Simulation summary

Task: estimate the r2SCAN result for ZrNiGe [Pnma] (remark: without scattering by electrons; metallic, and in good metals electrons carry most of the heat; the lattice part leaves out scattering by electrons, so may be too high).
Answer: κ<sub>L</sub> along a at 300 K (BTE, r2SCAN) 8.74 W/m·K, component of the lattice thermal conductivity tensor along b at 300 K (DFT-r2SCAN, BTE) 8.50 W/m·K, lattice contribution to the c-axis thermal conductivity at 300 K from Boltzmann transport theory at the r2SCAN level 7.09 W/m·K, isotopically pure average lattice thermal conductivity at 300 K (r2SCAN, BTE) 8.58 W/m·K and lattice contribution to the thermal conductivity at 300 K, maximized over direction (Boltzmann equation, r2SCAN functional) 8.74 W/m·K

Q: What does r2SCAN give for As<sub>2</sub>Be<sub>3</sub>Se<sub>2</sub>Si [P-4m2]?
A: The κ<sub>L</sub> along a at 300 K (BTE, r2SCAN) is 90.18 W/m·K, the component of the lattice thermal conductivity tensor along b at 300 K (DFT-r2SCAN, BTE) is 90.18 W/m·K, the lattice contribution to the c-axis thermal conductivity at 300 K from Boltzmann transport theory at the r2SCAN level is 47.55 W/m·K, the r2SCAN BTE mean free path Λ<sub>50</sub> at 50% thermal conductivity accumulation at 300 K is 153.7 nm, the isotopically pure average lattice thermal conductivity at 300 K (r2SCAN, BTE) is 107.60 W/m·K and the relative weight of four-phonon processes in the scattering of heat-conducting phonons at 300 K (r2SCAN Boltzmann transport) is 8.2 %.

Q: What does r2SCAN+rVV10 give for Ge8Se7S [P-1]?
A: The κ<sub>L</sub> along a at 300 K (BTE, r2SCAN) is 5.72 W/m·K, the component of the lattice thermal conductivity tensor along b at 300 K (DFT-r2SCAN, BTE) is 5.67 W/m·K, the lattice contribution to the c-axis thermal conductivity at 300 K from Boltzmann transport theory at the r2SCAN level is 2.01 W/m·K, the r2SCAN BTE mean free path Λ<sub>50</sub> at 50% thermal conductivity accumulation at 300 K is 35.7 nm, the isotopically pure average lattice thermal conductivity at 300 K (r2SCAN, BTE) is 3.86 W/m·K and the relative weight of four-phonon processes in the scattering of heat-conducting phonons at 300 K (r2SCAN Boltzmann transport) is 9.0 %.

Task: estimate the r2SCAN result for GeO<sub>5</sub>Y<sub>2</sub> [C2/c].
Answer: κ<sub>L</sub> along a at 300 K (BTE, r2SCAN) 3.29 W/m·K, component of the lattice thermal conductivity tensor along b at 300 K (DFT-r2SCAN, BTE) 3.37 W/m·K, lattice contribution to the c-axis thermal conductivity at 300 K from Boltzmann transport theory at the r2SCAN level 3.06 W/m·K, r2SCAN BTE mean free path Λ<sub>50</sub> at 50% thermal conductivity accumulation at 300 K 21.8 nm, isotopically pure average lattice thermal conductivity at 300 K (r2SCAN, BTE) 3.24 W/m·K and relative weight of four-phonon processes in the scattering of heat-conducting phonons at 300 K (r2SCAN Boltzmann transport) 7.7 %

Task: estimate the r2SCAN+rVV10 result for Al7Te10 [R32].
Answer: κ<sub>L</sub> along a at 300 K (BTE, r2SCAN) 1.30 W/m·K, component of the lattice thermal conductivity tensor along b at 300 K (DFT-r2SCAN, BTE) 1.30 W/m·K, lattice contribution to the c-axis thermal conductivity at 300 K from Boltzmann transport theory at the r2SCAN level 1.86 W/m·K, r2SCAN BTE mean free path Λ<sub>50</sub> at 50% thermal conductivity accumulation at 300 K 104.3 nm, isotopically pure average lattice thermal conductivity at 300 K (r2SCAN, BTE) 1.51 W/m·K and relative weight of four-phonon processes in the scattering of heat-conducting phonons at 300 K (r2SCAN Boltzmann transport) 14.3 %

Task: estimate the r2SCAN result for LuMg<sub>6</sub>NaS<sub>8</sub> [Immm].
Answer: κ<sub>L</sub> along a at 300 K (BTE, r2SCAN) 4.65 W/m·K, component of the lattice thermal conductivity tensor along b at 300 K (DFT-r2SCAN, BTE) 4.56 W/m·K, lattice contribution to the c-axis thermal conductivity at 300 K from Boltzmann transport theory at the r2SCAN level 4.24 W/m·K, r2SCAN BTE mean free path Λ<sub>50</sub> at 50% thermal conductivity accumulation at 300 K 24.8 nm, isotopically pure average lattice thermal conductivity at 300 K (r2SCAN, BTE) 4.54 W/m·K and relative weight of four-phonon processes in the scattering of heat-conducting phonons at 300 K (r2SCAN Boltzmann transport) 11.8 %

Task: estimate the r2SCAN result for ordered CaTa<sub>0.5</sub>Nb<sub>0.5</sub>O<sub>2</sub>F [Pbcm].
Answer: κ<sub>L</sub> along a at 300 K (BTE, r2SCAN) 16.22 W/m·K, component of the lattice thermal conductivity tensor along b at 300 K (DFT-r2SCAN, BTE) 3.81 W/m·K, lattice contribution to the c-axis thermal conductivity at 300 K from Boltzmann transport theory at the r2SCAN level 18.86 W/m·K, r2SCAN BTE mean free path Λ<sub>50</sub> at 50% thermal conductivity accumulation at 300 K 53.7 nm, isotopically pure average lattice thermal conductivity at 300 K (r2SCAN, BTE) 13.18 W/m·K and relative weight of four-phonon processes in the scattering of heat-conducting phonons at 300 K (r2SCAN Boltzmann transport) 6.7 %

Measurements on FeS2 (Pa-3) find a thermal conductivity of 47.8 W/(m K) (single crystal, 295 K) and a thermal conductivity of 37.9 W/(m K) (pyrite, 273 K).
Task: estimate the r2SCAN result for iron pyrite (FeS<sub>2</sub>).
Answer: κ<sub>L</sub> along a at 300 K (BTE, r2SCAN) 42.59 W/m·K, component of the lattice thermal conductivity tensor along b at 300 K (DFT-r2SCAN, BTE) 42.59 W/m·K, lattice contribution to the c-axis thermal conductivity at 300 K from Boltzmann transport theory at the r2SCAN level 42.59 W/m·K, r2SCAN BTE mean free path Λ<sub>50</sub> at 50% thermal conductivity accumulation at 300 K 52.8 nm, isotopically pure average lattice thermal conductivity at 300 K (r2SCAN, BTE) 46.26 W/m·K and relative weight of four-phonon processes in the scattering of heat-conducting phonons at 300 K (r2SCAN Boltzmann transport) 7.0 %